Simulation summary

compound; symmetry; case; method; remark; result; lab value
GaAl5Sb6; Pmm2; -; GGA-PBEsol; -; "calculated width of the largest electronic gap close to E_F 0.897 eV; calculated energy gap between occupied and unoccupied states 0.897 eV"; -
Mn2ZnGa; P4/mmm; neutral Ga-on-Mn antisite, 32-atom cell, from the pure elements; MACE-MPA-0 (machine-learned potential); -; defect formation energy 0.28 eV; -
Pt4 Sc5 Sn1; P4/mmm; -; PET-OMat-S (machine-learned potential); -; "single-crystal elastic constant C44 36.71 GPa; isotropic Poisson ratio (VRH) 0.352; polycrystalline longitudinal sound velocity 3.961 km s⁻¹; v_t (polycrystal) 1.894 km s⁻¹; θ_D from the mean sound velocity 237.1 K"; -
Au1 Br4 Cl2 Cu1 Rb2; I4/mmm; -; HISS; -; effective mass of electrons 0.37 m_0; -
Ge1 Ni2 O4; Fd-3m; substitutional Zr on the Ni site (Zr_Ni), 1 out of 8; HSE; doubtful: the moment doesn't fit the electron count, so bands are partly filled on this k-mesh; "calculated width of the largest electronic gap close to E_F 0.303 eV; calculated energy gap between occupied and unoccupied states 0.000 eV; net spin magnetization integrated over the cell 12.25 Bohr magnetons; maximum site-projected spin moment 1.730 Bohr magnetons"; -
Cd1 O6 Rb2 Se2; R-3m; -; HSE; -; "calculated width of the largest electronic gap close to E_F 5.300 eV; calculated energy gap between occupied and unoccupied states 5.300 eV"; band gap = 4.75 eV (powder, UV-vis diffuse reflectance)
Au1 C2 Sn1 Zr4; P-6m2; neutral H interstitial (H_i), 32-atom supercell; r²SCAN+SOC; -; DOS near E_F (about ±0.4 eV) 0.471 states/eV per atom; -
Ge1 Pt1 Zr1; Pnma; (010) slab, 5.9 Å slab; HSE; -; work function 4.40 eV; -
rock-salt PbTe; -; substitutional Rh on the Pb site (Rh_Pb), 1 out of 16; r²SCAN; -; "net spin magnetization integrated over the cell 1 Bohr magnetons; maximum site-projected spin moment 0.550 Bohr magnetons"; -
Ni1 Pt4; I4/m; (110) slab, 8.6 Å slab; MEAM (force field); -; γ_surf 2.46 J/m²; -
Co2 Mn5; C2/c; -; GGA-PBEsol; -; min. optical phonon freq. at Γ (imag. as negative) 153.3 cm^-1; -
Al1 Ga1 Ti10; C2/m; -; r²SCAN; -; "DOS near E_F (about ±0.4 eV) 1.179 states/eV per atom; Ti5Al–Ti5Ga mixing energy (Cmmm endmembers as reference) 0.914 meV atom⁻¹"; -
As2 Bi3 Ca3 P1 Se3; Cm; -; HSE; -; "Hill shear modulus 34.20 GPa; Hill-averaged Young's modulus 84.68 GPa; isotropic Poisson ratio (VRH) 0.238; polycrystalline longitudinal sound velocity 4.060 km s⁻¹; v_t (polycrystal) 2.381 km s⁻¹; θ_D from the mean sound velocity 262.9 K"; -
Ca1 Cd1 Cs2 I6; -; (10-10) film, thickness of about 7 Å, with substitution of the outermost I by Cl; HISS; -; E_vac − E_VBM 6.34 eV; -
Al4 Ta1 Ti3; C2/m; -; TM; -; DOS near E_F (about ±0.4 eV) 0.738 states/eV per atom; -
Nb1 Pd2; Immm; (010) slab, 9.8 Å slab; BLYP; -; work function 3.83 eV; -
O2 Rb1 Sc1; I-42d; substitutional Zr on the Sc site (Zr_Sc), 1 out of 8; r²SCAN; -; "lattice parameter a 6.030 Å; cell parameter along the c axis 8.609 Å; average distance from the dopant site to its 4 nearest neighbors 1.975 Å; volume change per atom 2.920 %"; -
C1 Cr1 Ga1 Ta1; P-3m1; (11-20) slab, 4.5 Å slab; r²SCAN; -; work function 3.99 eV; -
Co5 Fe11; P4/mmm; neutral missing Fe atom (v_Fe) (site 3 of 4), 32-atom supercell; r²SCAN; -; "avg. 1NN radial relaxation around the defect (+ outward, − inward) -0.082 Å; largest atomic shift in the host crystal 0.082 Å"; -
Ag4 Al3; C2/m; (001) slab, 13.0 Å slab; HSE; doubtful: it includes the strain energy of another functional's geometry; γ_surf 0.84 J/m²; -
CoAu3Al6; P3m1; neutral Co-on-Au antisite (next to 7 Al), 40-atom cell, from the pure elements; OFR2; doubtful: it includes the strain energy of another functional's geometry; defect formation energy -0.73 eV; -
K2CO3; P21/c; neutral K vacancy (12-fold site), 24-atom cell, from the pure elements; PBEsol+D3; doubtful: it includes the strain energy of another functional's geometry; defect formation energy 4.17 eV; -
Cd1 S1; P42/mnm; -; TM; -; volume 26.4 Å3/atom; Cd1 S1 (F-43m): volume = 24.81 Å³/atom (diffraction)
Au2 Cl5 K8 Te1; Cmmm; distant dopant pair; r²SCAN; doubtful; E(pair) − E(isolated defects) 0.011 eV; -